crystal; space group; case; theory; remark; result; expt.
cubic Ir3Ge; Fm-3m, cubic; -; PBEsol+SOC; -; theoretical energy gap 0.00 eV; -
triclinic C14H10Ga2Cl4O4; P-1, triclinic; -; vdW-DF3-opt2; -; average volume per atom 12.8 Å³/atom; -
trigonal Ni2Au3CuSn6; P-31m, trigonal; (0001) biaxial strain, ε = -0.5%; DFT-r2SCAN; doubtful: the average over energy may be far from the value at the Fermi level itself, and can even change the other way; DOS within ~0.4 eV of E_F 0.368 states/eV per atom; -
rhombohedral Pt2Ga5; R-3m, rhombohedral; -; PET-OMAD-S (machine-learned potential); -; ΔE_f -0.46 eV/atom; -
monoclinic Ti4Mo3; Cm, monoclinic; -; DFT-r2SCAN; -; "unit-cell edge length a 10.04 Å; b-axis length 3.172 Å; length of lattice vector c 7.190 Å; calculated density 7.038 g/cm3; average nearest-neighbour interatomic distance 2.653 Å; conventional unit cell angle β 98.99 degrees"; -
Sc2VPO8; I-4m2; at 3 GPa; PBEsol+U; -; theoretical energy gap 3.09 eV; ScV0.5P0.5O4 (alloy, I41/amd) at ambient pressure: band gap 3.46 eV (295 K, diffuse reflectance)
hexagonal Mg4IrNiIn2; P-6m2, hexagonal; -; DFT-PBEsol; -; K_0 82 GPa; -
monoclinic HfTi2PdNi3P4; Pm, monoclinic; (001) biaxial strain, ε = -1%; PET-MAD-S 1.6 (machine-learned potential); -; average volume per atom 14.0 Å³/atom; -
orthorhombic Mn5CoSi6; Immm, orthorhombic; -; HSE12s; not the ground state; theoretical energy gap 0.00 eV; -
rhombohedral ordered Hg0.75Mg0.25Te; R3m, rhombohedral; -; DFT-r2SCAN; -; K_0 39 GPa; -
rhombohedral CuScSeTe; R3m, rhombohedral; -; DFT-PBEsol; -; "stiffness matrix element C44 1.16 GPa; Voigt-Reuss-Hill Poisson ratio ν_VRH 0.454"; -
orthorhombic ordered Cd0.8Hg0.2S0.8Te0.2; Imm2, orthorhombic; -; PET-OMAD-S (machine-learned potential); -; average volume per atom 26.6 Å³/atom; -